Calculated properties

Ni-Ag-Cu compound NiAgCu₃ (Cm)
functional: hybrid DFT (HSE06)
calculated electronic band gap: 0.00 eV

Mo-Rh-Zn compound Mo₄Rh₅Zn (P4/mmm)
functional: HISS
calculated electronic band gap: 0.00 eV

TaV5C4, (100) film, about 12 Å thick (on the ordered crystal's own axes), with W for the outermost V
functional: hybrid DFT (HSE06)
calculated electronic band gap: 0.00 eV

W (Pm-3n), (311) surface, 4.4 Å film
functional: DFT (PBEsol)
calculated electronic band gap: 0.00 eV
lab value: bulk W (β, Pm-3n): band gap = 0 eV (a metal, no gap)

Nb₄B₂SnAs (P-6m2), (11-20)-oriented surface, 5.0 Å film
functional: DFT (PBEsol)
calculated electronic band gap: 0.00 eV

niobium copper silicide (Nb₂CuSi₂) (Immm)
functional: HSE03
calculated electronic band gap: 0.00 eV

Zr2Co2Sn (Cmmm), (100) surface, 5.8 Å film
functional: hybrid DFT (HSE06)
calculated electronic band gap: 0.00 eV

GaAlNP (Pmc2₁), (110)-oriented surface, 9.1 Å film
functional: r2SCAN+D3(BJ)-ATM
calculated electronic band gap: 1.84 eV

o-silicon diphosphide (Pnma), two-dimensional (2D) nanosheet, 1 layer
functional: HISS
calculated electronic band gap: 2.58 eV
lab value: bulk SiP2 (Pnma): optical gap = 2.06 eV (5.5 K, A-exciton photoluminescence)

HfTa2Ge2 (P4/mbm)
functional: hybrid DFT (HSE06)
calculated electronic band gap: 0.00 eV

titanium vanadium oxide (TiVO₄) (C2/m)
functional: hybrid DFT (HSE06)
calculated electronic band gap: 2.70 eV

Ir-Ni compound Ir₃Ni (P4/mmm), (110)-oriented surface, 3.8 Å film
functional: vdW-DF-cx
calculated electronic band gap: 0.00 eV

Zr₂Ni₂GeSb (I-42d), (110)-oriented surface, 6.3 Å film
functional: HISS
calculated electronic band gap: 0.00 eV

Ni5Ga2Sb (I4/mmm), (100) surface, 9.3 Å film
functional: DFT (PBEsol)
calculated electronic band gap: 0.00 eV

SrCa₃Pt₂Cu₂Al₈ (Cm)
functional: hybrid DFT (HSE06)
calculated electronic band gap: 0.00 eV

Ca2Ga4SnGe (Cmmm)
functional: OFR2
calculated electronic band gap: 0.00 eV

Y3Pt2Ni, (110) film, about 12 Å thick ({110} on the underlying cubic axes), with Ir for the outermost Pt
functional: HSE03
calculated electronic band gap: 0.00 eV

PdRuF6 (R-3), (10-10) surface, 7.2 Å film
functional: hybrid DFT (HSE06)
remark: doubtful
calculated electronic band gap: 1.24 eV

CdZn₄S₂Se₃ (Imm2), (100)-oriented surface, 3.9 Å film
functional: DFT (r2SCAN)
calculated electronic band gap: 2.77 eV

cadmium zinc selenide (Cd₂ZnSe₃) (P3m1)
functional: r2SCAN+rVV10
calculated electronic band gap: 1.10 eV
lab value: Cd2ZnSe3 (alloy, P63mc): band gap = 1.99 eV (295 K, photoluminescence)

tin lead titanium oxide (SnPbTi₂O₆) (I4mm)
functional: GW (G0W0@HSE06)
calculated electronic band gap: 3.01 eV

AgSeO3 (P21/m)
functional: HSE03
calculated electronic band gap: 0.00 eV

Au-In-Sn compound Au₂InSn, (100)-oriented slab, about 8 Å thick ({11-20} on the underlying hexagonal axes), with Sb for the outermost In
functional: hybrid DFT (HSE06)
calculated electronic band gap: 0.00 eV

InAl2Sb3 (Cc)
functional: HISS+SOC
calculated electronic band gap: 1.62 eV

barium silver bismuth selenide (BaAgBiSe₃) (P2₁/m), (010)-oriented surface, 8.5 Å film
functional: HISS
calculated electronic band gap: 2.34 eV

wurtzite indium bismuthide, (11-20)-oriented surface, 4.7 Å film
functional: hybrid DFT (HSE06)
calculated electronic band gap: 1.66 eV

Ca-Pd-Al compound Ca₂PdAl₃ (P6₃/mmc)
functional: HSE03
calculated electronic band gap: 0.00 eV

sodium cadmium arsenide (NaCdAs) (Pnma), (001)-oriented surface, 16.0 Å film
functional: hybrid DFT (HSE06)
calculated electronic band gap: 0.40 eV

CoC (Fm-3m)
functional: hybrid DFT (HSE06)
calculated electronic band gap: 0.00 eV

SbTeBr (P3m1)
functional: rVV10
calculated electronic band gap: 0.57 eV

RhPdZnGa (F-43m), (110) surface, 17.0 Å film
functional: hybrid DFT (HSE06)
calculated electronic band gap: 0.00 eV

Zr₂CrWTa₄C₈ (P-1)
functional: HSEsol
calculated electronic band gap: 0.00 eV